At the r2SCAN+D3(BJ)-ATM level, TiSiO4 (titanium orthosilicate) (P-421m) shows a mean atomic volume of 9.0 Å3/atom.

In experiments on CuSbS2 (Pnma), the volume is 20.69 Å³/atom (diffraction). At the PBE+D3(BJ) level, CuSbS2 (copper antimony disulfide) (Pnma) shows a mean atomic volume of 20.1 Å3/atom.